tetragonal LaGeSi (space group #119) by SevenNet-l3i5 (machine-learned potential) → incompressibility 65 GPa
L12 Ni$_{3}$Pd (space group #221), (111) surface plane, slab thickness = 4.2 Å by MACE-MPA-0 (machine-learned potential) → surface energy 1.6 J/m2
orthorhombic TaNbAsP (space group #44) by PBE → D(E) averaged from about 0.2 eV below to about 0.2 eV above E$_{F}$ 0.141 states/eV per atom
Nb6CdIn (space group Pm-3) by vdW-DF-C09 → D(E) averaged from about 0.4 eV below to about 0.4 eV above E$_{F}$ 1.344 states/eV per atom, maximum zone-centre vibrational frequency of the computational cell 213.2 cm⁻¹
tetragonal KNiFeAs$_{2}$ (space group #119), (100) surface plane, slab thickness = 7.6 Å by PBE (remark: doubtful) → surface energy 0.9 J/m2
monoclinic HfZrTaSe$_{6}$ (space group #8), sheet, thickness of 2 layers by optB86b-vdW → workfunction 5.1 eV
tetragonal AgGaS$_{2}$, (110) surface plane, slab thickness = 4.1 Å by r2SCAN → ionization energy 6.5 eV
Ta3NbAs4P4 (space group Cm) by LDA → D(E) averaged from about 0.4 eV below to about 0.4 eV above E$_{F}$ 0.128 states/eV per atom
tetragonal Nd$_{2}$O$_{2}$Te (space group #139), (101) surface plane, slab thickness = 3.8 Å by PBEsol → mean NN distance 2.359 Å, z$_{max}$ − z$_{min}$ of the slab's atomic positions 2.021 Å, minimum atomic pair distance r$_{min}$ 2.175 Å
trigonal PtSeTe (space group #156), (11$\bar{2}$0) surface plane, slab thickness = 5.9 Å by r2SCAN → workfunction 5.1 eV
GaAlN2 (space group P3m1), (11-20) surface, 9.4 Å film by HSE06@PBE → calculated E$_{g}$ (direct) 3.614 eV
monoclinic Cd$_{5}$S$_{4}$Se (space group #8), Mn at the Cd position (site 3 of 5), 1 of 15 replaced by r2SCAN → net spin magnetic moment per cell 5 μB, maximum site-projected spin moment 4.329 μB
layered hexagonal AlN by r²SCAN+D3(BJ) → volume 10 Å^3/atom [measured: AlN (P63mc): volume = 10.43 Å³/atom (diffraction)]
orthorhombic TaWO$_{4}$ (space group #65), Cl at the O position (next to 1 Ta and 2 W), 6.25% Cl doping by PBEsol → average distance from the dopant site to its 3 nearest neighbors 2.418 Å
rhombohedral Hf$_{12}$As$_{2}$S$_{19}$Se$_{3}$ (space group #146), middle dopant pair by MACE-MPA-0+D3(BJ) (machine-learned potential) → defect–defect interaction energy (negative if attractive) -0.033 eV
GeSi9C2 (space group Cm), In substituting for Si (site 4 of 9), 1 in 18 by optB88-vdW → D(E) averaged from about 0.4 eV below to about 0.4 eV above E$_{F}$ 0.182 states/eV per atom